| formula | symmetry | system | observed | theory | remark | result |
|---|---|---|---|---|---|---|
| Tl2In3Br3I2 | C2/m | - | - | DFT-HSE06 | doubtful: it includes the strain energy of another functional's geometry | formation energy referenced to the C2/m phases of Tl5Br3I2 and In5Br3I2 0.394 meV per atom |
| copper indium disulfide | R3m | - | CuInS2 (I-42d): highest zone-centre phonon 328 cm⁻¹ (infrared spectroscopy) | DFT-r2SCAN | without LO-TO splitting | top zone-centre optical mode 342 cm^-1 |
| CdHg2Zn2Se5 | R3m | - | - | PET-OMAD-S (machine-learned potential) | - | bulk modulus B_0 54 GPa |
| Zr2TaNbGe2 | P-4m2 | - | - | DFT-PBEsol | without LO-TO splitting | top zone-centre optical mode 269 cm^-1 |
| MgAgAl4 | C2/m | +1.6% biaxial strain in the (001) plane | - | DFT-HSE06 | - | lowest q = 0 optical phonon frequency ν_opt (minus sign if imaginary) 70.42 cm^-1 |
| Ru2Si | Fm-3m | at 12 GPa | - | DFT-r2SCAN | - | V/N 14 Å^3/atom |
| weberite-type La3TaO7 | - | -3% uniaxial strain along [010], other dimensions held | unstrained La3TaO7 (orthorhombic weberite, Cmcm): band gap 4.6 eV | DFT-PBEsol | - | theoretical minimum direct band gap 3.428 eV |
| full-Heusler MnCo2Al | - | +1.2% biaxial strain in the (111) plane | unstrained MnCo2Al (Fm-3m): saturation moment per atom 1.018 μB | DFT-PBEsol | - | net magnetization 1.0 μB per atom |
| Sc3Cu2Zn | P4/mmm | +1% uniaxial strain along [110] | - | DFT (LDA) | without LO-TO splitting | top zone-centre optical mode 242 cm^-1 |
| WNbMo4 | P-3m1 | - | - | DFT-PBEsol | - | theoretical E_g 0.0 eV |
| Y2AgCu | P4/mmm | - | - | DFT-PBEsol | - | ΔH_f -0.3 eV atom⁻¹ |
| PbCd4Te5 | Imm2 | - | - | DFT-r2SCAN | - | ΔH_f -0.5 eV atom⁻¹ |
| Zr3InB4 | Pmmm | - | - | DFT-PBEsol | - | Θ_D (elastic) 562.2 K |
| Sc2SbAsO6 | R3m | - | - | MACE-MPA-0 (machine-learned potential) | - | arithmetic mean of the Voigt and Reuss shear moduli 34.03 GPa; Young's modulus (Voigt–Reuss–Hill average) 89.86 GPa; C11 183.6 GPa; C12 93.29 GPa; C13 42.99 GPa; C33 92.80 GPa |
| Ba2TlVO6 | Fm-3m | - | - | WC | - | theoretical E_g 1.4 eV |
| gallium orthoarsenate | I-4 | on the lattice of GaVO4 | - | SCAN | - | theoretical minimum direct band gap 3.499 eV |